First-principles data

Task: estimate the GGA-PBE result for orthorhombic CrTiZrN3 (#44) (-1% equibiaxial strain in (001)).
Answer: lattice constant a 3.043 angstrom, lattice constant b 4.352 angstrom, lattice constant c 9.229 angstrom, density 6.334 g/cm^3, ⟨d_NN⟩ 2.100 angstrom and shortest center-to-vertex distance in the Cr coordination polyhedron 2.063 angstrom

Q: What does PBE+D3(BJ) give for W3MoSe8 (Pmm2)?
A: The lattice constant a is 3.280 angstrom, the lattice constant b is 12.77 angstrom, the lattice constant c is 5.682 angstrom, the density is 8.922 g/cm^3, the ⟨d_NN⟩ is 2.533 angstrom and the shortest center-to-vertex distance in the Se coordination polyhedron is 2.530 angstrom.

Q: What does PBE+D3(BJ) give for orthorhombic Mo2S3Se (#31) (-1.5% equibiaxial strain in (010))?
A: The lattice constant a is 3.132 angstrom, the lattice constant b is 12.36 angstrom, the lattice constant c is 5.418 angstrom, the density is 5.814 g/cm^3, the ⟨d_NN⟩ is 2.410 angstrom and the shortest center-to-vertex distance in the Mo coordination polyhedron is 2.382 angstrom.

Task: estimate the PBE+U result for tetragonal Ca2MnO4 (#142).
Answer: lattice constant a 5.229 angstrom and lattice constant c 24.41 angstrom
Measurements on Ca2MnO4 (I41/acd) find a = 5.191, c = 24.082 Å (X-ray powder diffraction).

Task: estimate the GGA-PBEsol result for paraelectric LiNbO3 (R-3c) (at 6 GPa).
Answer: lattice constant a 5.123 angstrom, lattice constant c 13.47 angstrom, density 4.811 g/cm^3 and ⟨d_NN⟩ 1.926 angstrom
Experiment gives LiNbO3 (R-3c) at ambient pressure a = 5.138, c = 13.499 Å (diffraction). Experiment gives LiNbO3 (R3c) at ambient pressure a density of 4.7 g/cm³ (single crystal, Li-deficient).

Q: What does GGA-PBEsol give for monoclinic Ga2NP (#6) (+2% equibiaxial strain in (100))?
A: The lattice constant a is 5.996 angstrom, the lattice constant b is 3.576 angstrom, the lattice constant c is 11.83 angstrom, the density is 4.831 g/cm^3, the ⟨d_NN⟩ is 2.093 angstrom and the shortest center-to-vertex distance in the N coordination polyhedron is 1.966 angstrom.

Task: estimate the r²SCAN result for cubic RuO2 (#205).
Answer: lattice constant a 4.844 angstrom, density 7.777 g/cm^3, ⟨d_NN⟩ 1.983 angstrom and shortest Ru–X distance (X any atom) 1.983 angstrom
When it is measured, a = 4.859 Å (time-of-flight neutron powder diffraction). When RuO2 (tetragonal, P42/mnm) is measured, the density is 6.97 g/cm³ (relative density).

Task: estimate the GGA-PBEsol result for orthorhombic SrRuO3 (#74).
Answer: lattice constant a 5.487 angstrom, lattice constant b 7.777 angstrom, lattice constant c 5.588 angstrom, density 6.593 g/cm^3, ⟨d_NN⟩ 2.073 angstrom and shortest Ru–X distance (X any atom) 1.979 angstrom
Experimentally, SrRuO3 (orthorhombic, Pnma) has a density of 6.484 g/cm³.

Task: estimate the GGA-PBE result for YScSi2O7 (C2/m).
Answer: lattice constant a 10.44 angstrom, lattice constant b 8.765 angstrom, lattice constant c 6.756 angstrom, density 3.648 g/cm^3, ⟨d_NN⟩ 1.740 angstrom and angle β between the conventional lattice vectors a and c 117.2 °

Task: estimate the GGA-PBEsol result for SnSiO4 (Cmmm) (+0.75% biaxial strain in the (001) plane).
Answer: lattice constant a 6.322 angstrom, lattice constant b 6.485 angstrom, lattice constant c 2.942 angstrom, density 5.803 g/cm^3, ⟨d_NN⟩ 1.846 angstrom and shortest center-to-vertex distance in the Si coordination polyhedron 1.775 angstrom

Q: What does PBE+U give for monoclinic Ba2VFeO5 (#9)?
A: The lattice constant a is 16.92 angstrom, the lattice constant b is 5.905 angstrom, the lattice constant c is 5.814 angstrom and the angle β between the conventional lattice vectors a and c is 110.1 °.

Q: What does GGA-PBE give for InAlN2 (R3m)?
A: The lattice constant a is 3.332 angstrom, the lattice constant c is 33.13 angstrom, the density is 5.311 g/cm^3, the ⟨d_NN⟩ is 1.987 angstrom, the shortest center-to-vertex distance in the Al coordination polyhedron is 1.870 angstrom and the longest Al–X distance (X = first-shell neighbor) is 2.011 angstrom.

Task: estimate the GGA-PBE result for rhombohedral GaAlO3 (#161) (ε_[0001] = -1%, uniaxial).
Answer: lattice constant a 4.949 angstrom, lattice constant c 13.21 angstrom, density 5.143 g/cm^3, ⟨d_NN⟩ 1.900 angstrom, shortest center-to-vertex distance in the O coordination polyhedron 1.891 angstrom and longest O–X distance (X = first-shell neighbor) 2.115 angstrom

Q: What does GGA-PBE give for orthorhombic Ti3Ni2Ga6 (#59)?
A: The lattice constant a is 5.211 angstrom, the lattice constant b is 8.400 angstrom and the lattice constant c is 7.462 angstrom.

Q: What does GGA-PBE give for cubic ReO3?
A: The lattice constant a is 3.775 angstrom, the density is 7.228 g/cm^3 and the ⟨d_NN⟩ is 1.888 angstrom.
When it is measured, a = 3.75 Å (cubic) and the density is 7.38 g/cm³ (D0_9).

Q: What does GGA-PBE give for trigonal PbZnSSe (#156) (under 2 GPa)?
A: The lattice constant a is 4.060 angstrom, the lattice constant c is 23.29 angstrom, the density is 5.750 g/cm^3, the ⟨d_NN⟩ is 2.536 angstrom, the shortest center-to-vertex distance in the S coordination polyhedron is 2.394 angstrom and the longest S–X distance (X = first-shell neighbor) is 3.028 angstrom.

Q: What does GGA-PBE give for cubic Mg6Ni3Cu2Zn2 (#217)?
A: The lattice constant a is 9.268 angstrom.

Task: estimate the r²SCAN result for tetragonal Be3MgO4 (#121).
Answer: lattice constant a 4.032 angstrom, lattice constant c 7.801 angstrom, density 3.020 g/cm^3, ⟨d_NN⟩ 1.694 angstrom, shortest center-to-vertex distance in the O coordination polyhedron 1.655 angstrom and longest O–X distance (X = first-shell neighbor) 1.687 angstrom

Q: What does GGA-PBE give for tetragonal Ag2InGaS4 (#82) (ε_[001] = -1.6%, uniaxial)?
A: The lattice constant a is 5.883 angstrom, the lattice constant c is 10.89 angstrom, the density is 4.656 g/cm^3, the ⟨d_NN⟩ is 2.403 angstrom, the shortest center-to-vertex distance in the Ga coordination polyhedron is 2.316 angstrom and the longest Ga–X distance (X = first-shell neighbor) is 2.316 angstrom.

Q: What does GGA-PBEsol give for cubic InN?
A: The lattice constant a is 4.989 angstrom, the density is 6.891 g/cm^3 and the ⟨d_NN⟩ is 2.160 angstrom.
In the lab, it shows a = 4.98 Å (cubic, 300 K) and a density of 6.97 g/cm³ (cubic, X-ray).

Task: estimate the GGA-PBEsol result for monoclinic Li3Cu4NbO8 (#12).
Answer: lattice constant a 10.84 angstrom, lattice constant b 5.655 angstrom, lattice constant c 5.830 angstrom, density 5.386 g/cm^3, ⟨d_NN⟩ 1.986 angstrom and angle β between the conventional lattice vectors a and c 121.2 °

Task: estimate the GGA-PBEsol result for rhombohedral SnGeTe2 (#160).
Answer: lattice constant a 4.295 angstrom, lattice constant c 43.02 angstrom, density 6.474 g/cm^3, ⟨d_NN⟩ 2.951 angstrom, shortest center-to-vertex distance in the Te coordination polyhedron 2.882 angstrom and longest Te–X distance (X = first-shell neighbor) 3.255 angstrom

Q: What does GGA-PBE give for KCo2In9 (P6/mmm) (at 0.5 GPa)?
A: The lattice constant a is 8.844 angstrom, the lattice constant c is 4.271 angstrom, the density is 6.831 g/cm^3, the ⟨d_NN⟩ is 2.813 angstrom, the shortest center-to-vertex distance in the In coordination polyhedron is 2.553 angstrom and the longest In–X distance (X = first-shell neighbor) is 3.282 angstrom.
In experiments on KCo2In9 (P6/mmm) at ambient pressure, a = 8.791, c = 4.236 Å (293 K, diffraction).

Q: What does GGA-PBEsol give for tetragonal Fe3CoPtNi (#99)?
A: The lattice constant a is 2.973 angstrom, the lattice constant c is 8.046 angstrom, the density is 11.21 g/cm^3 and the ⟨d_NN⟩ is 2.456 angstrom.